Simulation summary

BaPdCl<sub>4</sub> (Cmc2<sub>1</sub>) / hybrid DFT (HSE06) / calculated E<sub>g</sub>^dir 3.18 eV / calculated band gap including spin-orbit coupling 3.02 eV / ρ 3.65 g/cm3 / decomposition energy ΔE<sub>d</sub> (compound minus competing phases) 49 meV atom⁻¹
Ti<sub>8</sub>Fe<sub>8</sub>Co<sub>15</sub> (F-43m) / DFT (r2SCAN) / G-modulus 95 GPa / elastic modulus (E) 240 GPa
LuFe2P2 (I4/mmm), (001) surface, no spin / DFT (r2SCAN) / E<sub>surf</sub> 1.55 J/m^2
cubic MoF<sub>6</sub> / hybrid DFT (HSE06) / calculated VBM–CBM gap 5.95 eV
NaAgAl<sub>2</sub>F<sub>8</sub> (P2<sub>1</sub>/m) / DFT (r2SCAN) / E<sub>f</sub> -3.29 eV per atom
Ba2InSb2F (P42/mcm), elements: metals / r2SCAN+rVV10 (remark: another defect is cheaper) / lowest E<sub>f</sub> (antisite pair) 2.80 eV
Y3BiS6 (P21/m) / hybrid DFT (HSE06) / V/N 23.9 Å3/atom
Al<sub>2</sub>SeS<sub>2</sub> (Cc), Cl<sub>S</sub> center / the study of a defect in HSE06 (with r2SCAN+rVV10's lattice and size correction) / HSE06 chlorine donor ionization energy 1.11 eV / defect acceptor ionization energy E<sub>A</sub> − E<sub>V</sub> calculated with HSE06 2.07 eV / deepest defect level from the nearest band edge (HSE06) 1.11 eV
LiMgNiSb (F-43m) / hybrid DFT (HSE06) / V/N 15.3 Å3/atom
CsSc<sub>2</sub>S<sub>3</sub>(01-12) (P-3m1) / DFT (PBEsol) / E<sub>surf</sub> 0.39 J/m^2
ZrSn<sub>3</sub>O<sub>8</sub> (P2/m) / DFT (r2SCAN) / G-modulus 98 GPa / elastic modulus (E) 254 GPa
orthorhombic BaSi<sub>2</sub>O<sub>5</sub> / DFT (r2SCAN) / G-modulus 36 GPa / elastic modulus (E) 90 GPa
zinc blende HgS / r2SCAN+rVV10 / V/N 25.6 Å3/atom [measured: volume 25.05 Å³/atom (diffraction)]
Pb<sub>5</sub>Ta<sub>4</sub>O<sub>15</sub> (P-3m1) / hybrid DFT (HSE06) / E<sub>f</sub> -2.19 eV per atom
NiRhAl<sub>2</sub>(101) (P4/mmm), spin-unpolarized / r2SCAN+rVV10 / E<sub>surf</sub> 2.51 J/m^2
Zr2MnIr5B2 (P4/mbm), (110) surface / DFT (r2SCAN) / E<sub>surf</sub> 2.56 J/m^2